Simulation summary

formula & symmetry & case & measured & theory & volume [Å³/atom] \\
\hline
Sr$_{2}$CaBi$_{2}$ & Cmc2$_{1}$ & - & - & SevenNet-0 (machine-learned potential) & 38 \\
η-AuSn$_{4}$ & Ccce & - & AuSn4 (Aea2): volume 24.84 Å³/atom (diffraction) & HSE06 & 25 \\
C$_{10}$H$_{6}$N$_{2}$O$_{4}$ & P$\bar{1}$ & - & volume 10.78 Å³/atom (diffraction) & HSE06+D3(BJ) & 10 \\
C3H9In & P42/n & at 3 GPa & C3H9In (P42/n) at ambient pressure: volume 10.27 Å³/atom (100 K, diffraction) & r²SCAN+D3(BJ) & 8 \\